Within DFT (LDA), a neutral Si antisite on the Ge site (Si_Ge) (site 2 of 2) in Ge2 N8 Si2 Sn1 Zr1 (#6) (28 atoms/cell) is found to have a computed largest eigenvalue gap in the neighborhood of the Fermi level of 2.274 eV and a computed gap between the highest occupied and lowest unoccupied levels of 2.274 eV.

Within hybrid DFT (HSE06), MnS (manganese sulfide) (#36) is found to have a computed largest eigenvalue gap in the neighborhood of the Fermi level of 3.708 eV, a computed gap between the highest occupied and lowest unoccupied levels of 3.708 eV and a maximum local spin moment of 4.209 μ_B. Experimentally, MnS (α, Fm-3m) has an ordered moment of 5 μB (for Mn, low temperature, neutron diffraction).

Ni substituting for Li (site 3 of 3) in Li4H8O4Br3Cl (Pm) (12.5% Ni) was studied in DFT (PBEsol), where its computed largest eigenvalue gap in the neighborhood of the Fermi level equals 0.491 eV and its computed gap between the highest occupied and lowest unoccupied levels equals 0.488 eV.

Within hybrid DFT (HSE06), Mn2 Na14 O9 (#147) is found to have a computed largest eigenvalue gap in the neighborhood of the Fermi level of 1.992 eV, a computed gap between the highest occupied and lowest unoccupied levels of 1.992 eV and a maximum local spin moment of 4.429 μ_B.

Within hybrid DFT (HSE06), β-lithium phosphate is found to have a computed largest eigenvalue gap in the neighborhood of the Fermi level of 7.757 eV and a computed gap between the highest occupied and lowest unoccupied levels of 7.757 eV. As measured, Li3PO4 (γ, Pnma) has a band gap of 8.0 eV (single crystal).

A neutral vacancy on the N sublattice (V_N) in Ba1 C2 N2 S2 (#15) (28 atoms/cell) was studied in DFT (r2SCAN), where its computed largest eigenvalue gap in the neighborhood of the Fermi level equals 2.299 eV and its computed gap between the highest occupied and lowest unoccupied levels equals 0.636 eV.

Within revPBE, a Si-for-Al substitution (Si_Al) in zinc blende aluminum phosphide (1/16 substitution) is found to have a computed largest eigenvalue gap in the neighborhood of the Fermi level of 1.583 eV and a computed gap between the highest occupied and lowest unoccupied levels of 0.000 eV. When undoped AlP (F-43m) is measured, the band gap is 2.52 eV.

A Bi-for-As substitution (Bi_As) (site 2 of 3) in As3 Ga5 P2 (#160) (1/12 substitution) was studied in RPBE, where its computed largest eigenvalue gap in the neighborhood of the Fermi level equals 0.709 eV and its computed gap between the highest occupied and lowest unoccupied levels equals 0.709 eV. In the lab, undoped GaAs0.6P0.4 (alloy, F-43m) shows a band gap of 1.91 eV (300 K).